DFT results

[PET-OMat-S (machine-learned potential)] Ti3Ag3S8 (space group #166), neutral Ti(i), 28-atom cell, μi = μi(pure element) (remark: doubtful: the cells may differ in a second way, such as a distortion that only some of them made, so their differences needn't come from the stated change): formation energy E_f = -2.85 eV
[EAM (force field)] Fe4CoPd2Ni (space group #99) (remark: doubtful: it relaxed to a cell whose proportions differ from the given one's by over 8%): softest optical mode frequency at q = 0 (negative if unstable) = 79.36 cm^-1
[DFT (r2SCAN)] Sc6GeAs2Te3 (space group #2), neutral V(Sc) (next to 3 As and 3 Te), periodic cell with 36 atoms: density of states within about 0.4 eV of the Fermi energy = 0.288 states/eV per atom
[BEEF-vdW] ordered NaIn0.5Ga0.5Se2(100) (space group #82), 13.4 Å thick film (remark: doubtful: it includes the strain energy of another functional's geometry): specific surface energy = 0.43 J m-2
[vdW-DF-cx] infinite-layer SrCuO2 (space group P4/mmm): density of states within about 0.4 eV of the Fermi energy = 0.212 states/eV per atom
[DFT (LDA)] MgVO3 (space group #63): formation energy from the elements = -2.69 eV atom⁻¹
[PET-OMAD-S (machine-learned potential)] ZrNbRu2 (space group Fm-3m), (110) surface, 9.0 Å film: specific surface energy = 1.96 J m-2
[DFT (PBEsol)] Y2RuFe3 (space group #194), Zr(Y), with 8.33% zirconium: density of states within about 0.4 eV of the Fermi energy = 1.065 states/eV per atom, near-EF spin polarization = -17.02 %, M_tot per cell = 28.04 μB, largest local spin magnetic moment μ_spin = 1.849 μB
[hybrid DFT (HSE06)] CrB-type NbB(100), 6.6 Å thick film: workfunction = 4.05 eV; vs measured: NbB (Cmcm): work function 3.61 eV (298 K)
[MACE-MPA-0+D3(BJ) (machine-learned potential)] In2GaAl3P6 (space group P3m1), Si substituting for In (site 1 of 2), 1 in 6: energy of substitution = -0.01 eV
[Stillinger-Weber (force field)] CdHg2S2Se (space group #36): G_VRH = 26.76 GPa, E_Hill = 70.11 GPa, ν_VRH = 0.310, longitudinal acoustic velocity (polycrystalline average) = 3.726 km s⁻¹, S-wave velocity of the polycrystalline material = 1.955 km s⁻¹, elastic Debye temperature θD = 219.9 K
[rVV10] Ge2SbSe3 (space group #2), neutral V(Se) (next to 3 Ge), periodic cell with 36 atoms: density of states within about 0.4 eV of the Fermi energy = 0.239 states/eV per atom
[AM05] CuAl2-type FeGe2: density of states within about 0.4 eV of the Fermi energy = 0.577 states/eV per atom, near-EF spin polarization = -27.33 %, largest local spin magnetic moment μ_spin = 1.311 μB; vs measured: ordered moment 1.2 μB (tetragonal Al2Cu type, for Fe)
[DFT (PBEsol)] SrPtAs, (11-20)-oriented slab, about 11 Å thick, orientation given in the ordered crystal's axes, with barium in place of the outermost strontium: workfunction = 3.31 eV
[DFT (r2SCAN)] La2CrAl3(10-10) (space group #194), 9.9 Å thick film: specific surface energy = 1.01 J m-2
[hybrid DFT (HSE06)] RbVBr3, (10-10)-oriented slab, roughly 13 Å in thickness, outermost Rb sites occupied by Cs (remark: doubtful: this k-mesh is coarse for a metal): ionisation energy = 4.24 eV
[r2SCAN+SOC] Au3Sn2Bi (space group #11) (remark: doubtful: it includes the strain energy of another functional's geometry): formation energy from the elements = -0.04 eV atom⁻¹
[hybrid DFT (HSE06)] Pb4SnSe5(110) (space group #12), 8.1 Å thick film: calculated lowest direct bandgap = 1.532 eV
[hybrid DFT (HSE06)] LiNi2Cu9 (space group #164): average volume per atom = 11.7 A^3/atom
[DFT (r2SCAN)] Rb2SeBr4 (space group #139), S(Br), substituted fraction x = 1/16: energy of substitution = 1.30 eV
[DFT (r2SCAN)] Hf2TiSi2 (space group C2/m): formation energy from the elements = -0.72 eV atom⁻¹
[HISS] HfV2P (space group #63): calculated VBM–CBM gap = 0.00 eV
[rVV10] Bi2SSeCl2 (space group #156), Sb(Bi) (next to 3 Cl and 3 Se), substituted fraction x = 1/8: energy of substitution = 0.37 eV
[TM] TaMo2C2 (space group #127): formation energy from the elements = 0.11 eV atom⁻¹
[r2SCAN+D3(BJ)] HfVSnS6 (space group #8), atomically thin sheet, thickness of 2 layers: electron affinity χ = 6.18 eV
[DFT (r2SCAN)] TaW8Mo3 (space group C2/m): density of states within about 0.4 eV of the Fermi energy = 0.442 states/eV per atom
[WC] LaPt2AlSi (space group #129): density of states within about 0.4 eV of the Fermi energy = 0.675 states/eV per atom
[mBEEF] LaScPd2Ga2 (space group #164): density of states within about 0.2 eV of the Fermi energy = 0.716 states/eV per atom
[DFT (LDA)] Zr2MoCu(110) (space group #123), 9.4 Å thick film (remark: doubtful: it includes the strain energy of another functional's geometry): specific surface energy = 2.08 J m-2
[OFR2] Ti4N3 (space group Cmmm), neutral Ti interstitial, 28-atom cell, N-rich (remark: doubtful: it includes the strain energy of another functional's geometry): formation energy E_f = 10.24 eV
[DFT (PBEsol)] ZrNbSb(001) (space group #139), 22.3 Å thick film: workfunction = 3.44 eV
[DFT (r2SCAN)] Sc4CS3 (space group I4/mmm): C33 = 221.4 GPa, C44 = 65.57 GPa, ν_VRH = 0.207, longitudinal acoustic velocity (polycrystalline average) = 7.796 km s⁻¹, S-wave velocity of the polycrystalline material = 4.739 km s⁻¹, elastic Debye temperature θD = 610.8 K